DFT results

Q: What does r²SCAN+U give for TlMoF₄ (space group C2/c, No. 15)?
A: The B0 is 30 GPa.

Task: estimate the r2SCAN result for CoTe₇Se₈O₃₂ (space group P1, No. 1).
Answer: B0 33 GPa

Task: estimate the r²SCAN+rVV10 result for K₂Pt₂Sn (space group C2/c, No. 15).
Answer: B0 51 GPa

Task: estimate the r2SCAN result for Ho₂NiSi₃ (space group Fmmm, No. 69).
Answer: B0 115 GPa

Q: What does r2SCAN give for Ba2InGaO5 (space group Imma)?
A: The B0 is 111 GPa.

Q: What does r²SCAN+rVV10 give for BiZr₂NbO₈ (space group P1̄, No. 2)?
A: The B0 is 148 GPa.

Q: What does PBEsol give for Ca₂NiGe₂ (space group C2/m, No. 12)?
A: The B0 is 64 GPa.

Task: estimate the r2SCAN result for TmZn₂ (space group Imma, No. 74).
Answer: B0 79 GPa

Task: estimate the PBEsol result for Hf₅NbN₆ (space group C2/m, No. 12).
Answer: B0 290 GPa

Q: What does r²SCAN+rVV10 give for La₄Mg₃Sn (space group R3̄m, No. 166)?
A: The B0 is 39 GPa.

Q: What does r²SCAN+U give for alpha-quartz-type FePO4 (space group P3121)?
A: The B0 is 26 GPa.
As measured, FePO4 (P3121) has a bulk modulus of 24.2 GPa (high-pressure neutron powder diffraction).

Q: What does r²SCAN+rVV10 give for SrCa₂F₆ (space group I4/mmm, No. 139)?
A: The B0 is 87 GPa.

Q: What does r2SCAN give for CrPt5 (space group Cmmm)?
A: The B0 is 245 GPa.

Task: estimate the r²SCAN+rVV10 result for ordered CuInSe₀.₅S₁.₅ (space group C2, No. 5).
Answer: B0 74 GPa

Task: estimate the r2SCAN result for Zr10C9 (space group C2/c).
Answer: B0 207 GPa

Q: What does r2SCAN give for TiVC₂ (space group R3̄m, No. 166)?
A: The B0 is 293 GPa.

Task: estimate the r2SCAN result for Li₃TlCl₆ (space group R3, No. 146).
Answer: B0 28 GPa

Task: estimate the r²SCAN+U result for CaCrTi(PO4)3 (space group R3c).
Answer: B0 140 GPa

Task: estimate the r²SCAN+rVV10 result for Ag₂₄PdP₇Te₃₂ (space group P1, No. 1).
Answer: B0 36 GPa

Q: What does r2SCAN give for ordered InSb₀.₅P₀.₅ (space group P4̄m2, No. 115)?
A: The B0 is 54 GPa.

Q: What does r²SCAN+rVV10 give for Ba₃Nb₂O₇ (space group I4/mmm, No. 139)?
A: The B0 is 148 GPa.

Q: What does r2SCAN give for Au₂CdBi (space group P4/mmm, No. 123)?
A: The B0 is 88 GPa.

Q: What does r²SCAN+rVV10 give for Cs₁₅SrTa₈I₄₈ (space group C2, No. 5)?
A: The B0 is 14 GPa.

Q: What does r2SCAN give for Li₄La₃Au₄ (space group Immm, No. 71)?
A: The B0 is 52 GPa.

Task: estimate the r2SCAN result for Cd₂SnS₄ (space group I4̄2m, No. 121).
Answer: B0 29 GPa

Task: estimate the r2SCAN result for Ca3Pt4Al7 (space group Immm).
Answer: B0 80 GPa

Task: estimate the r2SCAN result for Hf₂TiSi₂ (space group P4/mbm, No. 127).
Answer: B0 151 GPa

Task: estimate the r²SCAN+rVV10 result for pyrite-type RuS2 (space group Pa-3).
Answer: B0 189 GPa

Task: estimate the r²SCAN+D4 result for Ag2HfBr6 (space group R-3).
Answer: B0 16 GPa

Task: estimate the r2SCAN result for PdCu₅ (space group Cmmm, No. 65).
Answer: B0 167 GPa

Q: What does r2SCAN give for C1b MnAuSn?
A: The B0 is 91 GPa.

Q: What does r2SCAN give for Sc₁₂MgCo₅ (space group Immm, No. 71)?
A: The B0 is 70 GPa.